Computed values

According to DFT (PBEsol), PtNi3GeSi3 (space group Pm) (+1% biaxial strain in the (001) plane) has a lattice constant a of 5.321 Å, a lattice constant b of 3.457 Å, a lattice constant c of 5.687 Å, a density of 8.383 g/cm³, a mean distance to the nearest neighbour of 2.326 Å and a shortest distance from Ni to its first shell of neighbours of 2.247 Å.

At the MACE-MPA-0 (machine-learned potential) level, hexagonal Ag-Co compound AgCo (space group No. 187) shows a bulk modulus of 135 GPa.

At the MACE-MPA-0 (machine-learned potential) level, diaspore (AlHO2) (space group No. 62) shows a volume of 8 Å³/atom. In the lab, AlHO2 (Pnma) shows a volume of 7.37 Å³/atom (diffraction).

At the PET-OMat-S (machine-learned potential) level, orthorhombic CrHSe2 (space group No. 63) shows a lowest optical phonon at the zone centre (negative if imaginary) of -715.5 cm⁻¹.

At the DFT (PBEsol) level, rhombohedral MgNiTi2O6 (magnesium nickel titanium oxide) (space group No. 146) (under 2.5 GPa pressure) shows a magnetic moment of 0.2 μB/atom.

At the DFT (PBEsol) level, rhombohedral scandium aluminate (space group No. 161) (under 6 GPa pressure) shows a lattice constant a of 5.035 Å, a lattice constant c of 12.91 Å, a density of 4.215 g/cm³, a mean distance to the nearest neighbour of 1.895 Å, a shortest distance from O to its first shell of neighbours of 1.859 Å and a longest distance from O to its first shell of neighbours of 2.196 Å. Measurements on ScAlO3 (perovskite, Pnma) at ambient pressure find a density of 4.28 g/cm³.

At the WC level, orthorhombic ordered Hf0.5Ti0.5Ge (space group No. 51) (-3.6% strain along the [001] axis, no transverse cell relaxation) shows a calculated band gap of 0.0 eV.

According to DFT (PBEsol), tetragonal NdZn2Si2 (neodymium zinc silicide) (space group No. 139) has a formation energy of -0.5 eV/atom.

At the DFT (PBEsol) level, trigonal Ru-Co-Ir compound RuCoIr (space group No. 156) (remark: not the ground state) shows a density of 15.30 g/cm³, a mean distance to the nearest neighbour of 2.550 Å, a lattice constant a of 2.643 Å, a lattice constant c of 6.320 Å and a mean distance from the Ir site to its 12 nearest neighbours of 2.640 Å.

At the DFT (PBEsol) level, Sc2CaHfO6 (space group R-3) (at 3 GPa) (remark: doubtful) shows a hole mass (harmonic mean over directions) of 3.243 m_e.

At the DFT (PBEsol) level, trigonal YCu2GaO4 (yttrium copper gallium oxide) (space group No. 164) shows a bulk modulus of 133 GPa.

According to PBE+D3(BJ), WMoSe4 (space group P-6m2) (remark: without LO-TO splitting) has a highest zone-center phonon of 349 cm-1.

According to DFT (PBE), trigonal MgCuZn4O6 (magnesium copper zinc oxide) (space group No. 156) (biaxially strained by +3% in the (0001) plane, cell otherwise fixed) (remark: doubtful) has a magnetic moment of 0.1 μB/atom.

At the HSE06 hybrid DFT level, a 2D sheet of InSScTe2 (remark: doubtful) shows an electron affinity of 4.5 eV.

At the DFT (PBEsol) level, orthorhombic NaLiGa2Se4 (sodium lithium gallium selenide) (space group No. 20) shows an electron effective mass of 0.24 m_e.

According to MACE-MPA-0 (machine-learned potential), orthorhombic Pb2TlNbO6 (lead thallium niobium oxide) (space group No. 38) has a formation energy of -1.7 eV/atom.